First-principles data

DFT (PBEsol) predicts that BiIn₃O₆ (R3, No. 146) has an a of 5.653 angstrom, a c-axis lattice parameter of 14.73 angstrom, a mass per unit volume of 7.934 g cm⁻³, a mean nearest-neighbour distance of 2.161 angstrom, a distance from oxygen to the closest atom in its first coordination shell of 2.124 angstrom and a maximum first-shell O–neighbour separation r_max of 2.433 angstrom.
DFT (PBEsol) gives HfRu₃AlN₃ (P6̄m2, No. 187) a cell volume per atom of 11.6 A^3/atom.
DFT (PBEsol) predicts that ZrTi₃V₂N₆ (Pmm2, No. 25) (+0.8% isotropic strain within the (001) plane) has an a of 3.015 angstrom, a lattice parameter b of 4.279 angstrom, a c-axis lattice parameter of 8.918 angstrom, a mass per unit volume of 6.073 g cm⁻³, a mean nearest-neighbour distance of 2.085 angstrom and a distance from nitrogen to the closest atom in its first coordination shell of 2.034 angstrom.
DFT (PBEsol) gives BaSrZr₂O₆ (Pmm2, No. 25) (remark: doubtful) a mean nearest-neighbour distance of 2.216 angstrom.
DFT-LDA gives VW₃S₇Se (P3m1, No. 156) (fixed NbW₃S₇Se cell) (remark: doubtful: the smearing may have much effect on the result) an electron spin polarization in an energy window around E_F of -1.69 % and a maximum local spin moment of 0.225 Bohr magnetons.
DFT (PBE) predicts that Mg₆ZnO₇ (R3̄m, No. 166) has an average electron effective mass of 0.42 m₀.
DFT-LDA gives MgSnS2 (P-6m2) a calculated VBM–CBM gap of 0.00 eV.
PET-OMat-S (machine-learned potential) gives Cd₂ZnS₂Se (I4̄m2, No. 119) (+1% isotropic strain within the (001) plane) an E(ε) − E(0) of 0.877 meV atom⁻¹ and a mean in-plane stress (negative in compression) of 0.552 GPa.
PBE+D4 predicts that cinnabar-type cadmium(II) telluride has an energy difference ΔE vs. the rock salt (B1) structure of -20.08 meV atom⁻¹.
PBEsol0 predicts that In₃GaAs₄ (Amm2, No. 38) (at 8 GPa) has a calculated smallest direct gap of 1.462 eV. Measurements on In0.75Ga0.25As (alloy, F-43m) at ambient pressure find a band gap of 0.57 eV (12 K, band-to-band photoluminescence peak).
DFT-LDA gives Si₇C₃Ge₄ (Imm2, No. 44) (at 2.5 GPa) a cell volume per atom of 15.0 A^3/atom.
r2SCAN+rVV10 predicts that TaWSe₄ (C2/m, No. 12) (under uniaxial strain of +3% in the [001] direction) (remark: doubtful) has a density of electronic states g(E) within roughly 0.4 eV on either side of the Fermi level of 0.423 states/eV per atom.
SevenNet-0 (machine-learned potential) predicts that niobium(III) nitride (NbN) (F4̄3m, No. 216) (fixed HfN cell) (remark: without LO-TO splitting) has a highest-frequency Γ mode without LO–TO splitting of 83 cm⁻¹.
DFT (PBEsol) gives GaAlO₃ (R32, No. 155) (+3% shear deformation between [112̄0] and [11̄00]) an average electron effective mass of 0.31 m₀.
DFT (PBE) predicts that rock-salt ScN (Fm-3m) has an a of 4.518 angstrom, a mass per unit volume of 4.247 g cm⁻³, a mean nearest-neighbour distance of 2.259 angstrom, a distance from nitrogen to the closest atom in its first coordination shell of 2.259 angstrom and a maximum first-shell N–neighbour separation r_max of 2.259 angstrom. In the lab, ScN (Fm-3m) shows a = 4.496 Å (NaCl type, 298 K) and a density of 4.21 g/cm³ (cubic, theoretical density).
DFT (PBE) predicts that InAlAs₂ (P3m1, No. 156) has an incompressibility of 57 GPa.
r2SCAN meta-GGA gives MoRe₂Se₄ (P1, No. 1) a cell volume per atom of 21.6 A^3/atom.
PET-OMAD-S (machine-learned potential) gives InAlSe₃ (R3̄, No. 148) a C44 of 18.32 GPa, a ν_VRH of 0.339, a polycrystalline longitudinal sound velocity of 4.362 km s⁻¹, a polycrystalline transverse sound velocity of 2.153 km s⁻¹ and a θ_D from elastic constants of 253.8 K.
MACE-MPA-0 (machine-learned potential) predicts that InScB4N6 (P3m1) has a cell volume per atom of 8.6 A^3/atom.
PBE+D3(BJ) predicts that trigonal Se (P3221) has a cell volume per atom of 24.4 A^3/atom. As measured, it has a volume of 26.10 Å³/atom (diffraction).
SevenNet-l3i5 (machine-learned potential) gives zinc-blende SnGe a Hill shear modulus of 15.55 GPa, a Hill-averaged Young's modulus of 42.62 GPa, a C11 of 73.64 GPa, a C12 of 45.32 GPa, a C44 of 16.56 GPa and a ν_VRH of 0.370.
PBE+D3 predicts that In2GaAlO6 (R3) (at 8 GPa) has a reciprocal of the direction-averaged inverse hole effective mass of 1.976 m₀.
r2SCAN meta-GGA predicts that Al2NP (P3m1) has a cell volume per atom of 15.0 A^3/atom.
MACE-MPA-0 (machine-learned potential) predicts that HfMoN₂ (P3̄m1, No. 164) has a Hill shear modulus of 116.0 GPa, a Hill-averaged Young's modulus of 302.8 GPa, a C11 of 364.2 GPa, a C12 of 153.8 GPa, a C13 of 211.1 GPa and a C33 of 526.0 GPa.